DFT results

1. Ti$_2$MnFePd$_2$Al$_2$ (space group P-4m2): mBEEF magnetic moment 0.12 μ_B/atom
2. Rb$_2$CrCl$_2$Br$_2$ (space group I4/mmm), spins ferromagnetic: MVS magnetic moment 0.57 μ_B/atom
3. LiOsBi$_2$O$_6$ (space group R3): AM05 (remark: doubtful: the smearing may have much effect on the result) magnetic moment 0.23 μ_B/atom
4. Fe$_5$Ru$_4$Si$_3$ (space group Imm2), on the lattice of Fe5Co4Si3: HSE magnetic moment 1.33 μ_B/atom
5. MgMoF6 (space group P-31c), +0.8% biaxial strain in the (0001) plane: GGA-PBEsol magnetic moment 0.25 μ_B/atom
6. Zr2OsCo (space group R-3m), -3% biaxial strain in the (110) plane: GGA-PBEsol (remark: not the ground state) magnetic moment 0.00 μ_B/atom
7. Ta$_2$CrGe$_3$C$_6$ (space group P3m1), on the lattice of Ta2TiGe3C6: MGGAC magnetic moment 0.22 μ_B/atom
8. Au$_3$Ni$_4$ (space group C2/m), spins alternating (010) planes: GGA-PBEsol magnetic moment 0.00 μ_B/atom
9. MgCrRh$_2$ (space group P4/mmm): WC magnetic moment 0.56 μ_B/atom
10. orthorhombic MnCoSi (space group Pnma): MS1 magnetic moment 1.26 μ_B/atom
11. L10 CoPt (space group P4/mmm), -0.75% biaxial strain in the (001) plane: r²SCAN magnetic moment 1.21 μ_B/atom; vs experiment: unstrained CoPt (P4/mmm): net moment = 1.2 μB/atom
12. Mn$_2$AuSnS$_4$ (space group I-42m): GGA-PBEsol magnetic moment 0.00 μ_B/atom